[DFT-PBEsol] Sb2Se3 (P21/m), P incorporated on the Se sublattice (site 3 of 3), 1 in 24 (remark: doubtful: it relaxed to a cell whose proportions differ from the given one's by over 8%): substitution energy = 1.1 eV
[DFT-HSE06] Y4Sb3Bi (Pm-3m), neutral Bi self-interstitial, 32-atom cell, from the pure elements (remark: doubtful: it includes the strain energy of another functional's geometry): formation energy = 4.3 eV
[DFT-PBEsol] InAl4As3Sb2 (Cm), (010) surface, 8.4 Å film: ionization energy = 5.1 eV
[SOGGA] LaCo2P2 (P4/nmm), (100) surface, 6.0 Å film (remark: doubtful: it includes the strain energy of another functional's geometry): surface energy = 1.7 J/m2
[DFT-HSE06] Ir3Zn7 (C2/m), (010) surface, 7.7 Å film: calculated band gap = 0.0 eV
[DFT-r2SCAN] ordered Ba0.5Ca0.5Au (P4/mmm), Hf incorporated on the Ba sublattice, 1 in 8: density of states within about 0.4 eV of the Fermi level = 0.606 states/eV per atom
[DFT-r2SCAN] CaAl2O4 (P21/m), Nb incorporated on the Ca sublattice, 1 in 4: net spin moment of the cell = 1 μB, largest spin moment on one atom = 0.607 μB
[DFT-PBEsol] TiO2-II (Pbcn), H incorporated on the O sublattice, 1 in 32: calculated widest gap near the Fermi level = 2.608 eV, calculated gap between filled and empty levels = 0.000 eV; vs measured: TiO2 (Pbcn): band gap 3.18 eV (powder, nanostructure, valence-loss EELS and UV-VIS diffuse reflectance)
[DFT-HSE06] Cu2HgGeS3Se (Cm), Te incorporated on the Se sublattice, 1 in 4: calculated widest gap near the Fermi level = 0.977 eV, calculated gap between filled and empty levels = 0.977 eV
[r2SCAN+D3(BJ)] 1T-PtSe2, Pb incorporated on the Pt sublattice, 1 in 9: substitution energy = 1.1 eV
[BLYP] YIrZn4 (F-43m), neutral Y-on-Zn antisite defect, 24-atom cell, from the pure elements (remark: doubtful: it includes the strain energy of another functional's geometry): formation energy = 3.7 eV
[DFT-r2SCAN] Ti4Pd5Zn (P4/mmm), Li incorporated on the Pd sublattice (site 3 of 3), 1 in 20: substitution energy = 1.2 eV